hybrid DFT (HSE06) gives greenockite (CdS) (+3% shear strain between [0001] and [11-20]) a theoretical smallest direct gap of 2.158 eV, an energy relative to the unstrained cell of 1.184 meV/atom and a shear stress of 0.486 GPa. Experimentally, unstrained CdS (P63mc) has a band gap of 2.42 eV (bulk). hybrid DFT (HSE06) predicts that anhydrous phase B (Mg14O24Si5) (-1% biaxial strain in the (001) plane) has a longest distance from Mg to its first shell of neighbours of 2.185 Å and a strain normal to the (001) plane of 0.574 %. hybrid DFT (HSE06) predicts that AlIn7Sb8 (Amm2, orthorhombic) has a volume of 34.3 Å³ per atom. HSE06@PBE gives cubic Ba2BiTaO6 (Fm-3m) a theoretical smallest direct gap of 3.789 eV. In the lab, Ba2BiTaO6 (R-3) shows a band gap of 3.2 eV (film, 40 nm, optical absorption). SevenNet-0 (machine-learned potential) gives Mn8NbRu3 (P3m1, trigonal) a shear modulus (Hill average) of 48.59 GPa, a Young's modulus (Hill average) of 136.1 GPa, an elastic constant C11 of 296.9 GPa, an elastic constant C12 of 177.3 GPa, an elastic constant C13 of 191.8 GPa and an elastic constant C33 of 357.0 GPa. rev-vdW-DF2 gives Bi3O2S3 (I4/mmm, tetragonal) a formation energy of -0.88 eV per atom. DFT (PBEsol) predicts that NiRh3 (P6_3/mmc, hexagonal) (at 8 GPa) has a lattice constant a of 5.237 Å, a lattice constant c of 4.230 Å, a density of 12.14 g/cm³, a mean distance to the nearest neighbour of 2.583 Å and a mean distance from the Rh site to its 12 nearest neighbours of 2.611 Å. DFT (r2SCAN) predicts that LaPtRuSi2 (P4/nmm, tetragonal) has a bulk modulus of 151 GPa. hybrid DFT (HSE06) predicts that Au2U (P6/mmm, hexagonal) (remark: not the ground state; doubtful: it relaxed to a cell whose proportions differ from the given one's by over 8%) has a density of states within about 0.2 eV of the Fermi level of 0.445 states/eV per atom, a spin polarisation near the Fermi level of -5.99 % and a largest spin moment on one atom of 2.208 μB. In experiments on it, the ordered moment is 1 μB (for U, 2 K, magnetometry and neutron diffraction). DFT (r2SCAN) predicts that Br4Cl2LaLu (C2, monoclinic) (remark: doubtful) has an electron effective mass of 5.02 electron masses. MACE-MPA-0 (machine-learned potential) predicts that CsGd4Rb3S8 (R-3m, rhombohedral) (on the lattice of CsRb3Gd4Se8) has a shear modulus (Hill average) of 19.45 GPa, a Young's modulus (Hill average) of 46.02 GPa, an elastic constant C11 of 60.27 GPa, an elastic constant C12 of 11.03 GPa, an elastic constant C13 of 6.54 GPa and an elastic constant C33 of 50.27 GPa. DFT (PBEsol) gives S3Sb2 (R-3c, rhombohedral) (at 1.5 GPa) (remark: doubtful: it relaxed to a cell whose proportions differ from the given one's by over 8%) an electron effective mass of 0.19 electron masses. v2-sregTM predicts that Br4Cl2Cs2Ti (I4/mmm, tetragonal) has a theoretical smallest direct gap of 1.647 eV. HSEsol gives CaAlSbS (R3m) a theoretical smallest direct gap of 2.151 eV. DFT (r2SCAN) predicts that H6InLiRb2 (Fm-3m, cubic) has a formation energy of -0.21 eV per atom. SevenNet-l3i5 (machine-learned potential) predicts that Mo9Nb2Ti (Immm, orthorhombic) has a lowest optical phonon at the zone centre (negative if imaginary) of 101.7 cm⁻¹. DFT-LDA predicts that CrCo4Ga3 (P4/mmm) has an elastic constant C13 of 213.3 GPa, an elastic constant C33 of 261.6 GPa, an elastic constant C44 of 135.5 GPa, a largest spin moment on one atom of 1.385 μB, a magnetocrystalline anisotropy (positive for an easy axis) of 0.032 meV/atom and a magnetocrystalline anisotropy per volume (positive for an easy axis) of 0.467 MJ/m³. PET-MAD-S 1.6 (machine-learned potential) gives hexagonal LiO (P63/mmc) (-1.5% biaxial strain in the (10-10) plane) a volume of 7.7 Å³ per atom. Experiment gives unstrained LiO (P63/mmc) a volume of 8.47 Å³/atom (diffraction). PET-OMat-S (machine-learned potential) predicts that MnNbO3 (R-3, rhombohedral) has a lowest optical phonon at the zone centre (negative if imaginary) of -222.4 cm⁻¹. DFT (PBEsol) gives GeHgSe (Pmn2_1, orthorhombic) (+1.2% biaxial strain in the (001) plane) a strain normal to the (001) plane of -0.117 %. SevenNet-0 (machine-learned potential) predicts that C6Mo2Si3V (P3m1, trigonal) has a volume of 11.3 Å³ per atom. SevenNet-0 (machine-learned potential) predicts that Al4Pb2PtSc2 (I4/mmm, tetragonal) has a volume of 20.5 Å³ per atom. WC predicts that CsKMgPb (Ama2, orthorhombic) (remark: doubtful: it includes the strain energy of another functional's geometry) has an energy relative to the P21/m structure of 6.40 meV/atom. OFR2 predicts that CrAu5As (P4/mmm) (remark: not the ground state) has a density of states within about 0.2 eV of the Fermi level of 0.488 states/eV per atom, a spin polarisation near the Fermi level of 16.79 % and a largest spin moment on one atom of 3.810 μB.